Calculated properties

[r2SCANh] Li2PbGeS4 in I-42m: mean atomic volume = 20.8 Å3/atom
[BLYP] Li₂In₂SiSe₆ in Cc: ΔH_f = -0.79 eV atom⁻¹
[PBE0] NiAs-type AuSn: lattice constant a = 4.368 Å, unit-cell parameter c = 5.600 Å [expt.: a = 4.32, c = 5.53 Å (NiAs type)]
[rev-vdW-DF2] Co₃O₄ (tricobalt tetraoxide) in Fd3̄m: rigidity modulus μ of the isotropic aggregate = 81.6 GPa, effective isotropic Young modulus Y = 217 GPa, isotropic transverse contraction ratio = 0.332, C11 = 309 GPa, C12 = 168 GPa, C13 = 168 GPa [expt.: shear modulus = 83.7 GPa (polycrystal, 295 K, resonant ultrasound spectroscopy), Young's modulus = 219 GPa (polycrystal, 295 K, resonant ultrasound spectroscopy), Poisson's ratio = 0.308 (polycrystal, 295 K, resonant ultrasound spectroscopy)]